Computed values

Compound; Space group; Theory; Volume [Å³ per atom]; experiment
In3Zn2Ti4; C2/m, #12; r2SCAN; 18.1; -
AlYSr2S5; Cmc21, #36; r2SCAN; 24.0; -
Au3Pd4Fe; P4/mmm, #123; r2SCAN; 15.6; -
WBi2Ba3O9; P-3c1, #165; r2SCAN; 16.4; -
Ti5MnS10; P-3m1, #164; r2SCAN+rVV10; 18.5; -
NbTiSe; P4/nmm, #129; r2SCAN+rVV10; 18.6; -
Ca2TlNaO4; Imma, #74; r2SCAN; 13.5; -
Cu8Ca3; Im-3m, #229; r2SCAN; 16.7; -
TcCrO4Cl; P-1, #2; r2SCAN+U; 15.4; -
Zn3AuAg4Ba2; P-4m2, #115; r2SCAN; 23.6; -
PbZnCa; P63/mmc, #194; r2SCAN; 26.1; -
ZnRh2V; P4/mmm, #123; r2SCAN; 13.5; -
UMnBaO6; P312, #149; r2SCAN+U; 15.8; -
Ba2CN2F2; P-3m1, #164; r2SCAN; 20.1; -
C14H12S6; C2/c, #15; r2SCAN+rVV10; 11.8; -
Nb2Se3; C2/m, #12; r2SCAN; 20.8; Nb2Se3 (P21/m): volume = 20.02 Å³/atom (diffraction)